Simulation summary

We ran Stillinger-Weber (force field) on trigonal Zn2SeTe (P3m1) and found that its volume is 25.6 Å³ per atom. We ran Stillinger-Weber (force field) on Hg4S2SeTe (P1) (P1 order with 58% unlike pairs) and found that its volume is 27.8 Å³ per atom. When unstrained SiC (27-layer polytype, R3m) is measured, the volume is 10.34 Å³/atom (diffraction). When trigonal SiC (P3m1) (biaxially strained by -1.2% in the (10-10) plane) is calculated with PET-MAD-S 1.6 (machine-learned potential), the volume is 10.1 Å³ per atom. We ran DFT (PBE) on Ag5CuSn2 (Pmm2) (+1.5% uniaxial strain along [100]) and found that its volume is 18.9 Å³ per atom. When L11 NiCu (R-3m) is calculated with PET-OMat-S (machine-learned potential), the volume is 11.2 Å³ per atom. When MnN (P63mc) (+2% biaxial strain in the (0001) plane) is calculated with DFT (PBEsol), the volume is 9.7 Å³ per atom. We ran r2SCAN meta-GGA on Al2NP (P3m1) and found that its volume is 14.9 Å³ per atom. Experimentally, AlN (P63mc) has a volume of 10.43 Å³/atom (diffraction). When wurtzite AlN (P63mc) is calculated with MEAM (force field), the volume is 10.4 Å³ per atom.